First-principles data

Experimentally, unstrained BaTiO3 (tetragonal, P4mm) has a smallest direct gap of 3.13 eV (single crystal, 298 K, from k^2 extrapolation, optical absorption edge). PBE0 gives tetragonal BaTiO3 (space group P4mm) (shear strain of +1.8% between the [110] and [001] directions) (remark: doubtful: the cells may differ in a second way, such as a distortion that only some of them made, so their differences needn't come from the stated change) a computed smallest direct gap of 4.757 eV.

PBE0@PBE gives beta-PtI2 (space group P21/c) a computed smallest direct gap of 2.431 eV.

In the lab, BaSi2 (Pnma) shows a smallest direct gap of 1.39 eV (film, 500 nm, 295 K, direct absorption edge from photocurrent spectrum). HSE06 predicts that orthorhombic BaSi2 has a computed smallest direct gap of 1.360 eV.

mBJ gives tetragonal Na2Zn2CSe (space group P4mm) (ε_[001] = -1.2%, uniaxial) a computed smallest direct gap of 1.768 eV.

HSE03 gives trigonal Rb2SnF6 (space group P-3m1) a computed smallest direct gap of 7.138 eV.

When unstrained MgO (rocksalt, Fm-3m) is measured, the band gap is 7.77 eV (300 K). LDA gives wurtzite MgO (space group P6_3mc) (+3% biaxial strain parallel to (11-20)) a computed smallest direct gap of 3.299 eV.

Experimentally, Mg0.25Zn0.75O (alloy, wurtzite, P63mc) has a band gap of 3.8 eV (film, 300 K, optical absorption). r2SCAN gives tetragonal ordered Mg0.25Zn0.75O (space group I-42m) (-1.5% biaxial strain parallel to (100)) a computed smallest direct gap of 1.828 eV.

HSE06@PBE gives cubic ordered Ba0.5Sr0.5HfO3 (space group Fm-3m) (-1.2% biaxial strain parallel to (001)) a computed smallest direct gap of 5.438 eV.